Within revTPSS, beta-MoMgO4 [C2/m] is found to have a unit-cell edge length a of 10.339 Å, a b-axis length of 9.318 Å, a unit-cell parameter c of 7.090 Å and a unit-cell angle β of 107.24 deg.
Within revTPSS, K2S [Fm-3m] is found to have a unit-cell edge length a of 7.452 Å. In experiments on it, a = 7.39 Å (fluorite, X-ray diffraction).
Ti3O5(OH)2 [C2/m] was studied in PBEsol, where its unit-cell edge length a equals 15.943 Å, its unit-cell parameter c equals 9.376 Å and its unit-cell angle β equals 99.55 deg.
Within BEEF-vdW, CuSO4 [Pnma] is found to have a unit-cell edge length a of 8.514 Å, a b-axis length of 6.864 Å and a unit-cell parameter c of 5.032 Å. Experiment gives it a = 8.396, b = 6.676, c = 4.827 Å (100 K, diffraction, on the paper's own axes).
Within r2SCAN0, ferrosilite (FeSiO3) [Pbca] is found to have a unit-cell edge length a of 5.228 Å, a b-axis length of 18.357 Å and a unit-cell parameter c of 9.032 Å. When it is measured, a = 5.239, b = 18.417, c = 9.073 Å (diffraction, on the paper's own axes).
Within r2SCANh, cubic CeS [Fm-3m] is found to have a unit-cell edge length a of 5.808 Å. Experiment gives CeS (Fm-3m) a = 5.78 Å (NaCl type).
Within HSEsol, monoclinic CaTe2O5 [P2_1/c] is found to have a unit-cell edge length a of 9.381 Å, a b-axis length of 5.684 Å, a unit-cell parameter c of 10.957 Å and a unit-cell angle β of 114.69 deg.
Within r2SCAN+D3, tetragonal AuLaSb2 [P4/nmm] is found to have a unit-cell edge length a of 4.428 Å and a unit-cell parameter c of 10.586 Å. As measured, it has a = 4.434, c = 10.472 Å (tetragonal ZrCuSi2 type, powder XRD).
Mn2SiO4 [Pnma] was studied in vdW-DF2, where its unit-cell edge length a equals 10.787 Å, its b-axis length equals 6.373 Å and its unit-cell parameter c equals 5.002 Å. Experimentally, it has a = 10.601 Å (polycrystal, X-ray diffraction, on the paper's own axes).
Within MS2, PbF2 [Fm-3m] is found to have a unit-cell edge length a of 5.903 Å. In experiments on PbF2 (Fm-3m), a = 5.94 Å (β, fluorite).
bcc K was studied in revPBE, where its unit-cell edge length a equals 5.419 Å. Experimentally, K (Im-3m) has a = 5.33 Å (bcc).
A15 V3Si [Pm-3n] was studied in rev-vdW-DF2, where its unit-cell edge length a equals 4.677 Å. As measured, it has a = 4.71 Å (A15, Cr3Si type).
L12 AlZr3 was studied in HSE06, where its unit-cell edge length a equals 4.369 Å. Measurements on it find a = 4.372 Å (Cu3Au type).
cubic DyAs [Fm-3m] was studied in PBE, where its unit-cell edge length a equals 5.817 Å. Experimentally, it has a = 5.789 Å (NaCl structure).
Within AM05, PbB4O7 [Pmn21] is found to have a unit-cell edge length a of 10.877 Å, a b-axis length of 4.464 Å and a unit-cell parameter c of 4.252 Å. Measurements on PbB4O7 (Pmn21) find a = 10.86, b = 4.463, c = 4.251 Å (293 K, diffraction, on the paper's own axes).
Within vdW-DF3-opt2, cubic Pt3Co [Pm-3m] is found to have a unit-cell edge length a of 3.859 Å. Experiment gives Pt3Co (Pm-3m) a = 3.831 Å (ordered Cu3Au type).